First-principles data

[r2SCAN+D3(BJ)-ATM] KInCl3 (space group R3, No. 146): average electron effective mass = 0.60 m_e
[HSE06] sodium peroxide (NaO) (space group P-62m, No. 189): theoretical band-gap energy = 4.0 eV
[HSE06] Ag10InSn (space group C2/m, No. 12), -1.5% biaxial strain in the (001) plane: N(E) within ~0.4 eV of E_F = 0.240 states/eV per atom, direction-averaged in-plane stress σ_ip (positive for tension) = -0.454 GPa
[GW (G0W0@r2SCAN)] monoclinic zirconium molybdate (space group C2/c, No. 15), -1% uniaxial strain along [100]: theoretical smallest direct gap = 4.711 eV
[SOGGA11] SrBeSbH (space group P3m1, No. 156): Θ_D (elastic) = 335.5 K
[r²SCAN] NbNiGe (space group P6_3mc, No. 186): cell volume per atom = 14 Å³ per atom
[SevenNet-l3i5 (machine-learned potential)] PbTl2Se2O8 (space group R-3m, No. 166): formation enthalpy = -0.9 eV atom⁻¹
[PET-OMAD-S (machine-learned potential)] HfPdSi (space group Pnma, No. 62): cell volume per atom = 16 Å³ per atom [observed: volume 16.05 Å³/atom (diffraction)]
[LAK] Al3NPAs (space group Imm2, No. 44), +0.5% uniaxial strain along [010]: cell volume per atom = 17 Å³ per atom
[r²SCAN] Rb3InP2 (space group Ibam, No. 72): formation enthalpy = -0.5 eV atom⁻¹
[RPA@r2SCAN] silicon ditelluride (SiTe2) (space group Ibam, No. 72): formation enthalpy = -0.1 eV atom⁻¹
[HISS+SOC] Ga4PAs2Sb (space group R3m): theoretical band-gap energy = 0.6 eV
[DD-RSH-CAM] RbKAuP (space group P21/m): theoretical band-gap energy = 2.0 eV
[HSE06] YAgS2 (space group Pmm2) (remark: doubtful): theoretical smallest direct gap = 1.821 eV
[LDA] KTl3Br4 (space group Pm-3m, No. 221): m_h* (harmonic average over directions) = 0.293 m_e, alloy formation enthalpy from the Fm-3m parent compounds KBr and TlBr = -5.353 meV per atom
[r²SCAN] chalcopyrite CuBS2: formation enthalpy = -0.5 eV atom⁻¹
[HSEsol] PNO (space group I2_12_12_1, No. 24), -1% biaxial strain in the (010) plane: theoretical band-gap energy = 6.6 eV
[PBEsol] ordered In0.75Ga0.25S (space group Cmcm, No. 63): cell volume per atom = 24 Å³ per atom
[PBEsol] GdIr2Si2 (space group I4/mmm), +2% biaxial strain in the (001) plane: ε_⊥ (normal to the (001) plane) = -1.269 %
[r²SCAN] CsK2TlF4 (space group Cm, No. 8): ε_∞ (isotropic average) = 2.467, directionally averaged long-wavelength refractive index = 1.571
[LDA] Sc2PO (space group R-3m, No. 166): theoretical band-gap energy = 0.0 eV
[PBEsol] AgTlTe (space group Cmcm, No. 63): relative energy vs. the Pnma polymorph = 8.73 meV per atom
[rSCAN] HfAuZn2 (space group F-43m, No. 216), on the lattice of HfPdZn2: N(E) within ~0.2 eV of E_F = 0.298 states/eV per atom, ⟨v_F⟩ = 7.668 10⁵ m/s
[PBEsol] NbRuNiCu (space group Pmmm, No. 47): N(E) within ~0.2 eV of E_F = 0.292 states/eV per atom, ⟨v_F⟩ = 3.596 10⁵ m/s, Hill-averaged shear modulus G_H = 105.1 GPa, aggregate Young's modulus Y (VRH) = 274.5 GPa, direction-averaged ω_p = 3.110 eV, product of resistivity and electron mean free path, averaged over directions = 26.93 10⁻¹⁶ Ω m²